In experiments on unstrained NbC (Fm-3m), the zone-centre TO phonon is 17 THz (zone-centre optical mode, TO and LO not distinguished). When cubic NbC (under uniaxial strain of +2.4% in the [110] direction, other dimensions fixed) is calculated with DFT (PBEsol) (remark: without LO-TO splitting), the highest Γ-point phonon frequency is 542 cm-1.
Experimentally, CaO (Fm-3m) at ambient pressure has a volume of 13.95 Å³/atom (298 K, diffraction). When rock-salt CaO (under an applied pressure of 12 GPa) is calculated with rigid-ion Morse (force field), the average volume per atom is 12.6 A^3/atom.
Experimentally, MgSe (Fm-3m) has a formation enthalpy of -272 kJ/mol (NaCl type (B1), 298 K). When rock-salt MgSe is calculated with revTPSS, the E_form is -1.37 eV per atom.
When trigonal In2GaN3 in No. 164 is calculated with optB88-vdW, the calculated smallest direct gap is 0.705 eV.